Calculated properties

compound & symmetry & functional & remark & result & experiment \\
\hline
MnNiBi & P4/nmm & r2SCAN & - & E_form -0.04 eV atom⁻¹ & - \\
RbBiF6 & P42/m & PBE0 & - & E_form -2.27 eV atom⁻¹ & - \\
BaCaGe & Pnma & PBE & - & E_form -0.60 eV atom⁻¹ & - \\
MnVO3 & Cmcm & r2SCAN & - & V/N 10.4 A^3/atom & - \\
SrMnF₄ & Cmc2₁ & PBE & - & ρ 3.96 g/cm³; E_compound − E_competing phases 35 meV/atom; atomisation energy per atom 4.79 eV atom⁻¹ & - \\
RbHgP & P6₃/mmc & HSEsol & - & calculated bandgap energy 0.00 eV & - \\
BaRh₂P₂ & I4/mmm & r2SCAN & - & V/N 19.8 A^3/atom & - \\
GeI3Cl & R3m & r2SCAN+rVV10 & - & E_form -0.47 eV atom⁻¹ & - \\
NiMn2Cl6 & C2/m & r2SCAN+U & - & V/N 21.7 A^3/atom & - \\
Cu3B4S8 & P-4 & PBE & - & modulus of rigidity (G) 54 GPa; elastic modulus (E) 137 GPa & - \\
DyPtSi & Pnma & r2SCAN & - & V/N 18.5 A^3/atom & volume = 18.26 Å³/atom (diffraction) \\
AgCdVO₄ & I4̄ & r2SCAN & - & calculated smallest valence-to-conduction band separation at the same k-point 2.28 eV & - \\
NiGe(BO₃)₂ & R3̄ & r2SCAN+U & the magnetic order is undecided & largest local moment 1.74 μ_B; saturation magnetisation μ_0M_s 0.27 T; E(lowest non-FM order) − E(FM) 0.0 meV per magnetic atom & - \\
trichromium tetroxide (Cr₃O₄) & P1̄ & r2SCAN+U & - & E_form -2.19 eV atom⁻¹ & Cr3O4 (phase not stated): formation enthalpy = -1417.5 kJ/mol, or -2.0987 eV/atom (298 K) \\
iron tetraphosphide (FeP₄) & C222₁ & HSE06 & - & calculated bandgap energy 1.85 eV & FeP4 (monoclinic, P21/c): band gap = 0.32 eV (300 K, thermal gap, twice the resistivity activation energy, resistivity vs temperature) \\
Li₁₅Lu₁₆AuO₃₂ & P1 & HSE06 & - & calculated bandgap energy 4.44 eV & - \\
NaMnWCl₆ & R3 & r2SCAN+U & - & largest local moment 4.47 μ_B; saturation magnetisation μ_0M_s 0.11 T; E(lowest non-FM order) − E(FM) -34 meV per magnetic atom & - \\
cesium monosilicide (CsSi) & I4̄ & r2SCAN+rVV10 & - & total magnetic moment per atom 0.00 Bohr magnetons per atom & - \\
Tl2CoI4 & I-42m & r2SCAN & - & E_form -0.55 eV atom⁻¹ & - \\
Cs₂PdAs₂ & Cmcm & HSEsol & - & calculated bandgap energy 1.42 eV & - \\
YBeSi & P6₃/mmc & r2SCAN & - & total magnetic moment per atom 0.00 Bohr magnetons per atom & - \\
Gd₂CuAuGe₂ & Pmn2₁ & r2SCAN & - & modulus of rigidity (G) 46 GPa; elastic modulus (E) 117 GPa & - \\
Na₃WCl₆ & P2₁/c & r2SCAN+rVV10 & - & E_form -1.66 eV atom⁻¹ & - \\
KZr₃Te₆ & R3̄ & r2SCAN & - & calculated bandgap energy 0.00 eV & - \\
CsPb₂InO₆ & C2/m & r2SCAN+rVV10 & - & E_form -1.36 eV atom⁻¹ & - \\
Li₃Y₂As₂P & P3̄m1 & r2SCAN+rVV10 & - & E_form -1.21 eV atom⁻¹ & - \\
Li₂Mn(SO₄)F₂ & P1̄ & r2SCAN & - & total magnetic moment per atom 0.00 Bohr magnetons per atom & - \\
MgInGaTe₄ & I4̄ & r2SCAN & - & electronic part of the relative permittivity at the r²SCAN level 7.35 & - \\
Ta₂W₂C₃ & R3̄m & r2SCAN & - & E_form -0.37 eV atom⁻¹ & - \\
chalcopyrite CuGaSe2 & I-42d & DD-r2SCANH with spin-orbit coupling & - & calculated bandgap energy 1.27 eV & band gap = 1.67 eV (chalcopyrite, direct) \\
Hf2TcIr & Fm-3m & r2SCAN & - & E_form -0.95 eV atom⁻¹ & - \\
Tm3SiC & Cmcm & r2SCAN & - & E_form -0.66 eV atom⁻¹ & - \\